First-principles data

revPBE0 run on delafossite ScCuO2 (R-3m), Pt substituting for Sc, 1 in 7 (remark: doubtful) finished: calculated widest gap near the Fermi level = 2.023 eV, calculated gap between filled and empty levels = 2.023 eV; vs experiment: undoped ScCuO2 (3-layer polytype, R-3m): optical gap = 3.88 eV (powder, UV-vis absorption spectra)
LDA run on Sc₂TiMnSi₂ (P4̄m2, no. 115), (001)-oriented surface, 7.0 Å film (remark: doubtful: it includes the strain energy of another functional's geometry) finished: surface energy = 1.29 J/m2
HSE06 run on pyrite-type plumbic oxide, Zn atom occupying a Pb lattice site (Zn_Pb), 25% Zn finished: calculated widest gap near the Fermi level = 0.625 eV, calculated gap between filled and empty levels = 0.000 eV, net spin moment of the cell = 2.074 μB, largest spin moment on one atom = 0.366 μB; vs experiment: undoped PbO2 (β, P42/mnm): optical gap = 1.7 eV
TPSS run on HRhS₂ (Pmn2₁, no. 31) finished: mean electron effective mass = 0.34 m_e
r2SCAN run on Au₇AgSn₂Sb₂ (C2/m, no. 12) finished: density of states within about 0.4 eV of the Fermi level = 0.375 states/eV per atom
HSE06 run on CoPdZn6 (P4/mmm) finished: density of states within about 0.4 eV of the Fermi level = 0.341 states/eV per atom
PBEsol run on Ca₂Co₃O₈ (C2/m, no. 12), Ru atom occupying a Co lattice site (Ru_Co) (site 1 of 2), 1 in 6 finished: density of states within about 0.4 eV of the Fermi level = 0.572 states/eV per atom, spin polarisation near the Fermi level = -45.68 %, net spin moment of the cell = 5.06 μB, largest spin moment on one atom = 0.601 μB
r2SCAN+SOC run on Ti₂NbMoC₄ (R3̄m, no. 166) (remark: doubtful: it includes the strain energy of another functional's geometry) finished: formation energy = -0.73 eV/atom
PBEsol run on Y₃Ni₇Ge₄ (C2/m, no. 12), neutral Y vacancy (V_Y) (site 2 of 2), 28-atom cell finished: density of states within about 0.4 eV of the Fermi level = 0.689 states/eV per atom
optB88-vdW run on Y₃GaO (Cmcm, no. 63), Cd atom occupying a Ga lattice site (Cd_Ga), 1 in 6 finished: density of states within about 0.4 eV of the Fermi level = 0.746 states/eV per atom
r2SCAN+SOC run on ZrTa5Ru6 (P2/m), (001) surface, 13.6 Å film finished: calculated band gap = 0.00 eV
MS1 run on Ta₆VFe (I4/mmm, no. 139), neutral Fe vacancy (Vac_Fe), 32-atom cell finished: density of states within about 0.4 eV of the Fermi level = 1.056 states/eV per atom
r2SCAN run on Ge₇C (P4̄3m, no. 215) finished: density of states within about 0.4 eV of the Fermi level = 0.076 states/eV per atom
HSE06 run on Ta2NbSiC4 (P3m1), P substituting for C (next to 1 Nb and 3 Ta), 1 in 16 finished: density of states within about 0.4 eV of the Fermi level = 0.288 states/eV per atom
r2SCAN+D3(BJ) run on ZrSn₂Se₆ (P3̄1m, no. 162), 2D sheet, 1 layer finished: cleavage energy = 0.29 J/m2
PBEsol run on Sc2Pt2In (P4/mbm) finished: bulk modulus = 128 GPa
HSE06 run on Mn7P4 (P-6m2), neutral C interstitial, 33-atom cell finished: density of states within about 0.4 eV of the Fermi level = 0.279 states/eV per atom, spin polarisation near the Fermi level = -22.14 %, net spin moment of the cell = 56.38 μB, largest spin moment on one atom = 4.047 μB
r2SCAN run on TiPtSO3 (Cm) finished: density of states within about 0.4 eV of the Fermi level = 0.258 states/eV per atom
PET-OMat-S (machine-learned potential) run on GdFe₂B₂ (I4/mmm, no. 139) finished: formation energy = -0.42 eV/atom
LDA run on SnGe₆Si₉ (Pm, no. 6), neutral interstitial Li atom (Liᵢ), 32-atom cell, from the pure elements (remark: doubtful: it includes the strain energy of another functional's geometry) finished: formation energy = -0.14 eV
HSE06 run on In2Ga4AlAs7 (R3m), neutral Al-on-Ga antisite (site 1 of 4), 56-atom cell finished: mean outward shift of the defect site's first shell of neighbours = -0.004 Å, largest shift of a host atom = 0.005 Å
r2SCAN+rVV10 run on Sc₆Zn₅Si (Cmmm, no. 65) finished: density of states within about 0.4 eV of the Fermi level = 0.633 states/eV per atom
SevenNet-0 (machine-learned potential) run on LiSb₃O₄Cl₂ (Amm2, no. 38) finished: volume = 17.1 Å³/atom
r2SCAN run on Ta₂V₂C₃ (C2/m, no. 12), (001)-oriented surface, 14.9 Å film finished: surface energy = 2.41 J/m2
HSE06 run on Ti₄InSbN₂ (P6̄m2, no. 187), (112̄0)-oriented surface, 7.9 Å film finished: calculated band gap = 0.00 eV
PBEsol run on Ca₃Cu₂Al₇ (C2/m, no. 12), Pd atom occupying a Cu lattice site (Pd_Cu), 1 in 6 finished: lattice constant a = 9.593 Å, lattice constant b = 5.537 Å, lattice constant c = 9.113 Å, mean distance from the doped site to its 6 nearest neighbours = 2.562 Å, change in volume per atom = 0.427 %
r2SCAN run on MgLa₂InN (P4/mmm, no. 123), Pb atom occupying a Mg lattice site (Pb_Mg), 1 in 6 finished: lattice constant a = 5.126 Å, lattice constant c = 4.630 Å, mean distance from the doped site to its 2 nearest neighbours = 2.628 Å, change in volume per atom = 1.285 %
SG4 run on Y2AuZn7 (P-4m2), neutral Zn-on-Y antisite, 30-atom cell finished: density of states within about 0.4 eV of the Fermi level = 0.488 states/eV per atom
HISS run on CdZn₆Se₇ (R3m, no. 160) finished: calculated widest gap near the Fermi level = 2.361 eV, calculated gap between filled and empty levels = 2.361 eV
r2SCAN+D3(BJ) run on Mg2STe (R3m), neutral Mg vacancy (next to 1 S and 3 Te), 64-atom cell finished: net spin moment of the cell = 2 μB, largest spin moment on one atom = 0.344 μB
HSE06 run on Sr₃Zn₂Sn₄, (110) slab, about 9 Å thick (on the ordered crystal's own axes), with Si for the outermost Sn finished: work function = 3.06 eV
PBEsol run on In₂Ga₂NSb₃ (C2, no. 5), C atom occupying a N lattice site (C_N), 1 in 4 finished: density of states within about 0.4 eV of the Fermi level = 0.298 states/eV per atom